First-principles data

- PbMgSeTe (R3m): r2SCAN meta-GGA (remark: without LO-TO splitting) highest optical phonon frequency at Γ 201 1/cm
- Sn5GeSi10 (P2), +2% biaxial strain in the (100) plane: r2SCAN meta-GGA E(ε) − E(0) 7.529 meV per atom, mean biaxial stress (tension positive) 2.430 GPa
- RhCu (Cm): DFT (PBEsol) (remark: doubtful: it includes the strain energy of another functional's geometry) relative energy E_rel (reference: P-6m2 ordering) -40.56 meV per atom
- AgAl (P-6m2), +1.6% biaxial strain in the (0001) plane: WC density of states within about 0.2 eV of the Fermi energy 0.250 states/eV per atom, average electron speed at the Fermi level 9.500 10⁵ m/s
- SnGeSi14 (P-42m), +3% uniaxial strain along [001]: DFT (PBEsol) V/N 21.2 Å^3/atom
- GeSi3 (P-6m2): optB88-vdW V/N 21.3 Å^3/atom
- Ga3AlSb4 (P3m1): GLLB-SC orientationally averaged effective hole mass (harmonic average) 0.074 m_0
- BaSrTi2Se6 (P4/mmm): DFT (PBEsol) (remark: doubtful: it includes the strain energy of another functional's geometry) enthalpy of formation -1.37 eV per atom
- LaAlH6 (R-3m): DFT (PBE) lowest optical phonon frequency at Γ (imaginary shown as negative) -121.6 1/cm
- WS2, ultrathin sheet, +2% uniaxial strain in its plane, at right angles to a shortest lattice vector, other dimensions held: r2SCAN meta-GGA E(ε) − E(0) 5.221 meV per atom, uniaxial membrane stress (negative in compression) 2.937 N/m
- TiPtAl2 (Fm-3m), on the lattice of TiNiAl2: DFT (PBE) elastic Debye temperature θD 408.3 K
- CsLuC2O6 (C2/c), at 20 GPa: PBE+D3(BJ) calculated VBM–CBM gap 4.64 eV
- L10 CoNi (P4/mmm), at 5 GPa: DFT (PBEsol) volume change -2.021 %
- BaHg2SnSe4 (I222): r2SCAN meta-GGA (remark: doubtful: it includes the strain energy of another functional's geometry) enthalpy of formation -0.83 eV per atom
- La2MnAlO6 (P4/mmm): DFT (PBEsol) density of states within about 0.2 eV of the Fermi energy 0.224 states/eV per atom, largest on-site spin moment 2.992 μ_B
- Nb2MoVO8 (Pm): r2SCAN meta-GGA net spin moment 0.26 μ_B/atom
- OsSbSe (P21/c), +2.4% biaxial strain in the (001) plane, other dimensions held: DFT (PBEsol) calculated lowest direct bandgap 1.121 eV
- Ba2TiNbO6 (P4/mmm), -1% uniaxial strain along [100]: SevenNet-0 (machine-learned potential) V/N 13.7 Å^3/atom
- PtO (P42/mmc), on the lattice of PdO: r2SCAN meta-GGA (remark: doubtful: two programs disagree under PBEsol; without LO-TO splitting) highest optical phonon frequency at Γ 652 1/cm [experiment: unstrained PtO (P42/mmc): highest zone-centre phonon 657 cm⁻¹ (B1g, highest of Raman-active modes only, Raman scattering)]
- LuYSi2O7 (C2/c): r2SCAN meta-GGA calculated VBM–CBM gap 5.35 eV
- cubic perovskite PbSnO3 (Pm-3m), at 4 GPa: DFT (PBE) V/N 13.7 Å^3/atom [experiment: PbSnO3 (Fd-3m) at ambient pressure: volume 15.39 Å³/atom (diffraction)]
- TlLaMoO5 (P4/nmm), at 3 GPa: vdW-DF-C09 V/N 15.7 Å^3/atom
- PdCuSnBi (P3m1): MACE-MPA-0 (machine-learned potential) lowest optical phonon frequency at Γ (imaginary shown as negative) 81.83 1/cm
- Cd5ZnSSe5 (Cm), +1.2% uniaxial strain along [010]: Stillinger-Weber (force field) V/N 26.5 Å^3/atom